First-principles data

At the rev-vdW-DF2 level, Bi₄CsTe₆ (space group C2/m) shows a mean atomic volume of 37.2 Å3/atom. In the lab, it shows a volume of 36.49 Å³/atom (293 K, diffraction).
According to r²SCAN, α-Sn has a mean atomic volume of 35.5 Å3/atom. Measurements on it find a volume of 34.19 Å³/atom (diffraction).
At the r2SCAN+D4 level, HgBaS₂ (space group Pmc2₁) shows a mean atomic volume of 28.0 Å3/atom. Experimentally, it has a volume of 27.86 Å³/atom (296 K, diffraction).
According to PBEsol, BiTeCl (space group P63mc) has a mean atomic volume of 32.8 Å3/atom.
At the BLYP level, Ag₂KSbS₄ (space group I-42m) (remark: it relaxed far from the starting structure) shows a mean atomic volume of 29.1 Å3/atom. Experimentally, it has a volume of 25.01 Å³/atom (diffraction).
According to r2SCAN0, Rh₂Lu Laves phase has a mean atomic volume of 16.7 Å3/atom. In the lab, Rh2Lu (Fd-3m) shows a volume of 16.58 Å³/atom (diffraction).
At the AM05 level, cubic Laves phase Zn₂Hf shows a mean atomic volume of 15.7 Å3/atom. When Zn2Hf (Fd-3m) is measured, the volume is 16.34 Å³/atom (diffraction).
According to AM05, olivine-type Cd₂GeO₄ has a mean atomic volume of 13.8 Å3/atom. In the lab, it shows a volume of 13.54 Å³/atom (diffraction).